First-principles data

According to PET-OMat-S (machine-learned potential), trigonal RbFeMo<sub>2</sub>O<sub>8</sub> (No. 164) has an atomic volume of 18.1 Å3/atom. According to PBE+D3(BJ), tetragonal H<sub>4</sub>AlNF<sub>4</sub> (No. 140) has an atomic volume of 8.3 Å3/atom. In the lab, H4AlNF4 (P42/mbc) shows a volume of 8.12 Å³/atom (diffraction). At the DFT (PBE) level, rhombohedral ordered Ti<sub>0.5</sub>Hf<sub>0.5</sub>C (No. 160) shows an atomic volume of 14.7 Å3/atom. At the MACE-MPA-0 (machine-learned potential) level, rhombohedral AuVO<sub>2</sub> (No. 166) shows an atomic volume of 17.4 Å3/atom. According to optB88-vdW, monoclinic Ta<sub>2</sub>NbSe<sub>2</sub>Te<sub>4</sub> (No. 8) (-1.5% uniaxial strain along [001]) has an atomic volume of 26.2 Å3/atom. According to DFT-LDA, Zr2TiS6 (C2/m) has an atomic volume of 19.6 Å3/atom. According to DFT-LDA, rhombohedral GeHfCSn (No. 160) has an atomic volume of 19.3 Å3/atom. At the MACE-MPA-0 (machine-learned potential) level, orthorhombic BaSrZrHfO<sub>6</sub> (No. 47) shows an atomic volume of 14.8 Å3/atom. According to DFT (PBEsol), rock-salt YN has an atomic volume of 14.3 Å3/atom. Measurements on it find a volume of 14.50 Å³/atom (diffraction). According to PET-OMat-S (machine-learned potential), SbAlNAs (P3m1) has an atomic volume of 20.9 Å3/atom. At the PET-OMat-S (machine-learned potential) level, V2TaNbO8 (C2/m) (+3% biaxial strain in the (100) plane) shows an atomic volume of 11.8 Å3/atom. At the PBE+D3 level, wurtzite GaP shows an atomic volume of 20.9 Å3/atom. Measurements on GaP (F-43m) find a volume of 20.24 Å³/atom (diffraction). According to DFT (PBE), PtNi3Ga4 (R3) (+0.5% biaxial strain in the (0001) plane) has an atomic volume of 13.5 Å3/atom. According to PET-OMat-S (machine-learned potential), monoclinic IrCoGeSi (No. 4) (-0.75% uniaxial strain along [100]) has an atomic volume of 13.3 Å3/atom. At the PET-OMAD-S (machine-learned potential) level, rhombohedral InGa<sub>2</sub>AlSb<sub>4</sub> (No. 160) (-1% biaxial strain in the (11-20) plane) shows an atomic volume of 29.8 Å3/atom. At the PET-OMAD-S (machine-learned potential) level, Ru3WO8 (R-3) (+0.8% biaxial strain in the (0001) plane) shows an atomic volume of 9.7 Å3/atom. According to r²SCAN+rVV10, tetragonal ZnCuS<sub>2</sub> (No. 129) (at 2 GPa) has an atomic volume of 18.3 Å3/atom. At the DFT-LDA level, triclinic HfZrGeSiO<sub>8</sub> (No. 2) shows an atomic volume of 10.4 Å3/atom. At the DFT (PBE) level, hexagonal WPb<sub>2</sub> (No. 180) shows an atomic volume of 22.8 Å3/atom. According to rev-vdW-DF2, hexagonal HgI (No. 186) has an atomic volume of 39.2 Å3/atom. Measurements on HgI (I4/mmm) find a volume of 35.39 Å³/atom (diffraction). At the r²SCAN+rVV10 level, MgLu2In (Fm-3m) shows an atomic volume of 24.4 Å3/atom. At the PET-MAD-S 1.6+D3(BJ) (machine-learned potential) level, WSSe (Pm) (-1.2% biaxial strain in the (001) plane) shows an atomic volume of 19.0 Å3/atom. At the EAM (force field) level, orthorhombic TaWMo (No. 42) (-0.8% biaxial strain in the (001) plane) shows an atomic volume of 16.2 Å3/atom. According to DFT (PBEsol), MgZnO2 (Cm) (at 12 GPa) has an atomic volume of 10.9 Å3/atom. At the DFT (PBE) level, tetragonal RbLaSn<sub>2</sub>O<sub>6</sub> (No. 121) shows an atomic volume of 14.3 Å3/atom. At the PET-OMat-S (machine-learned potential) level, trigonal CdBeSeTe (No. 156) shows an atomic volume of 26.1 Å3/atom. At the DFT (PBEsol) level, zinc-blende GaSb (F-43m) (-0.8% uniaxial strain along [001]) shows an atomic volume of 28.5 Å3/atom. At the DFT (PBEsol) level, MgSnSSe (R3m) shows an atomic volume of 22.7 Å3/atom. At the PET-OMat-S (machine-learned potential) level, trigonal SiC (No. 156) (+0.75% biaxial strain in the (0001) plane) shows an atomic volume of 10.6 Å3/atom. Experimentally, unstrained SiC (R3m) has a volume of 10.34 Å³/atom (diffraction). According to non-SCC DFTB (tight binding), low cristobalite (SiO<sub>2</sub>) (at 5 GPa) has an atomic volume of 10.6 Å3/atom. In the lab, SiO2 (P41212) at ambient pressure shows a volume of 14.27 Å³/atom (diffraction). At the r2SCAN meta-GGA level, cubic Ru<sub>2</sub>FeSi (No. 225) shows an atomic volume of 12.7 Å3/atom. According to PET-OMAD-S (machine-learned potential), tetragonal SnPbSeTe (No. 123) (+3% uniaxial strain along [001]) has an atomic volume of 30.8 Å3/atom.